Computed values

Crystal  Symmetry  Case  Method  Remark  Result  measured
InAlN2  Cm  Zn substituting for Al (site 1 of 3), 1 in 9  MACE-MPA-0 (machine-learned potential)  -  substitutional energy 3.24 eV  -
ordered Ga$_{0.5}$Al$_{0.5}$Bi  P3m1, trigonal  -  SevenNet-l3i5 (machine-learned potential)  without LO-TO splitting  highest phonon wavenumber at q = 0 (without LO–TO splitting) 202 cm^-1  -
magnesia  -  neutral F interstitial, O-rich limit, 32-atom supercell  PBE+D3(BJ)  doubtful: it includes the strain energy of another functional's geometry  formation energy 2.86 eV  -
TiCuAl$_4$  Amm2, orthorhombic  -  DFT-PBE  -  V/N 15.2 Å^3/atom  -
Sr2CuO2I2  I4/mmm  sheet, 2 layers  DFT (LDA)  -  E$_{vac}$ − E$_F$ 6.32 eV  -
NiAs-type IrSn  -  (10$\bar{1}$0) surface plane, d$_{slab}$ = 6.9 Å  DFT-PBEsol  -  E$_{vac}$ − E$_F$ 4.48 eV  -
SnPt$_2$Se$_6$  P$\bar{3}$m1, trigonal  Sb replacing Se (site 1 of 3), site fraction 1/24  PBE+D3(BJ)  -  substitutional energy 0.19 eV  -
HfZrS4  P-3m1  Al substituting for Zr, 1 in 4  SevenNet-0+D3(BJ) (machine-learned potential)  -  substitutional energy 2.24 eV  -
ordered GeSe$_{0.75}$S$_{0.25}$  -  2D sheet  revPBE  -  electron affinity χ 3.25 eV  -
calcium sulphate  Pmn2$_1$, orthorhombic  neutral S vacancy, 24-atom host supercell  DFT-PBEsol  -  net magnetic moment of the simulation cell (spin only) 6 μB; highest spin magnetic moment among all atomic sites 1.581 μB  -
Cd$_3$HgSTe$_2$Se  Cm, monoclinic  -  Stillinger-Weber (force field)  -  V/N 29.9 Å^3/atom  -
NbWAlC  P6$_3$mc, hexagonal  neutral Al on the W site, 32-atom host supercell  DFT-PBE  -  D(E) averaged from about 0.4 eV below to about 0.4 eV above E$_F$ 0.429 states/eV per atom  -
CsCuO  Cmcm  -  MACE-MPA-0+D3(BJ) (machine-learned potential)  -  V/N 25.0 Å^3/atom  volume 25.60 Å³/atom (diffraction)
HfZrP$_2$Cl$_2$  -  2D sheet  DFT-PBEsol  -  unit-cell edge length a 3.688 Å; b-axis lattice constant 6.547 Å; avg. NN distance r$_{NN}$ 2.546 Å; thickness t measured between outermost atomic centres 2.958 Å; mean Cl–neighbor distance (3 nearest neighbors) 2.700 Å  -
Cd$_5$SSe$_2$Te$_2$  R3m, rhombohedral  -  PET-MAD-S 1.6 (machine-learned potential)  -  lowest zone-centre optic mode frequency (negative when imaginary) 23.91 cm^-1  -
Sr$_3$CaZn$_2$N$_4$  Amm2, orthorhombic  -  DFT-PBEsol  -  formation enthalpy -0.68 eV atom⁻¹  -